DFT results

* hexagonal Hf₅Ge₃ (hafnium germanide) [P6₃/mcm], (101̄0)-oriented surface: r²SCAN work function Φ 4.39 eV
* orthorhombic LiSr₂Si₃ (lithium strontium silicide) [Fddd]: r²SCAN compression modulus 48 GPa
* Li6Be2O5 [P-1]: DD-RSH-CAM computed smallest vertical gap relative to the band gap Eg, both from DD-RSH-CAM 0.07 eV
* hexagonal SrZrN₂ (strontium zirconium nitride) [P6₃/mmc], (101̄0)-oriented surface: r²SCAN IP 2.13 eV
* orthorhombic ZrMnP (zirconium manganese phosphide) [Pnma]: r²SCAN (remark: the magnetic order is undecided) magnetic moment per atom 0.70 μB per atom [experiment: net moment 0.633 μB/atom (at 50 K, by magnetometry, on a single crystal)]
* LaCu3Ti4O12 [Im-3], (301) surface: r²SCAN surface energy σ 1.27 J/m2
* hexagonal KVCl₃ (potassium vanadium chloride) [P6₃/mmc]: r2SCAN+rVV10 magnetic moment per atom 0.00 μB per atom
* tetragonal SnAgBaLiS₄ [I4̄], face: (0 0 1): r2SCAN+rVV10 weighted surface energy of the Wulff shape 0.60 J/m2, relative area of the most exposed facet family in the Wulff construction 36 %, particle flatness (Wulff model) 1, elongation of the equilibrium crystal habit 1.12, Wulff shape sphericity Ψ 0.93, formation energy at a particle size of 5 nm -1.080 eV per atom
* rhombohedral Sc₁₆Ni₃Pd₅ intermetallic [R3m], hydrogen interstitial: r²SCAN binding energy of a single interstitial H atom 1.03 eV, change in cell volume induced by one extra hydrogen atom -0.7 Å3, change in total magnetic moment of the cell on adding one H atom 0.00 μ_B
* monoclinic TlTa₂S₄ (thallium tantalum sulfide) [P2₁/m]: r²SCAN compression modulus 47 GPa
* monoclinic dialuminum tritelluride (Al₂Te₃) [Cc]: r²SCAN magnetic moment per atom 0.00 μB per atom
* tetragonal NaGdOs₃Si₃ (sodium gadolinium osmium silicide) [P4/nmm]: r²SCAN (remark: the magnetic order is undecided) maximum local magnetic moment 7.05 μ_B, magnetic polarization J 0.58 T, spin polarization ratio at the Fermi energy (absolute value) 7 %, min(E_non-FM) − EFM -0.1 meV per magnetic atom
* monoclinic ZrHfN₂IBr [P2₁/m]: HSE06 computed energy gap 2.07 eV
* OsIr3 [P63/mmc], (0001) surface: r²SCAN surface energy σ 2.52 J/m2
* trigonal Zn₃BeTe₄ (zinc beryllium telluride) [P3m1], (101̄0)-oriented surface: r2SCAN+rVV10 surface energy σ 0.40 J/m2
* Ag3VTe4 [P-43m]: DD-r2SCANH with spin-orbit coupling lowest direct band-to-band transition energy minus band gap in DD-r2SCANH 0.23 eV
* monoclinic NbFeAs₄ (niobium iron arsenide) [Cm], (201̄)-oriented surface, slab: large: RPBE COOH adsorption energy (RPBE) 0.12 eV
* rhombohedral SrSiB₂O₆ [R3̄]: HSE06 computed energy gap 7.51 eV
* monoclinic Mo₄Ta₈AsSe₂₃ [Cm]: r2SCAN+rVV10 (remark: the magnetic order is undecided) magnetic moment per atom 0.02 μB per atom
* rhombohedral CuBe₃AlO₅ (copper beryllium aluminum oxide) [R3m], (112̄0)-oriented surface: r²SCAN surface energy σ 1.51 J/m2
* monoclinic Ta₃₅WN₁₈ (tantalum tungsten nitride) [Cm], (100)-oriented surface: r²SCAN surface energy σ 2.97 J/m2
* trigonal CoPd₂ intermetallic [P3̄m1]: r²SCAN E_f 0.01 eV per atom
* cubic Y₆In₂O (yttrium indium oxide) [Fm3̄m]: r²SCAN compression modulus 65 GPa
* Ca2AlSbO6 [R-3], (11-23) surface: r²SCAN IP 5.16 eV
* DyScS3 [Pnma]: r2SCAN+rVV10 compression modulus 85 GPa
* orthorhombic ZrFeAl intermetallic [Imma]: r²SCAN magnetic moment per atom 0.47 μB per atom
* tetragonal PbHg₆Al₈Te₂₀ (lead mercury aluminum telluride) [I4̄]: r²SCAN magnetic moment per atom 0.00 μB per atom
* triclinic H₉O₁₇N₅ [P1]: r2SCAN+rVV10 shear elastic modulus 6 GPa, elastic modulus (E) 15 GPa
* Ag2Au [Cmcm]: r2SCAN+D4 magnetic moment per atom 0.00 μB per atom
* cubic Mo₃Ru intermetallic [Pm3̄n], (211)-oriented surface: r²SCAN work function Φ 4.39 eV
* spinel V₂GaO₄, face: (1 0 0): r²SCAN surface energy of the most stable (100) termination 1.17 J/m2
* trigonal Ge₃I₄Br₂ [P3̄m1]: r2SCAN+D4 volume per atom 34.1 Å^3/atom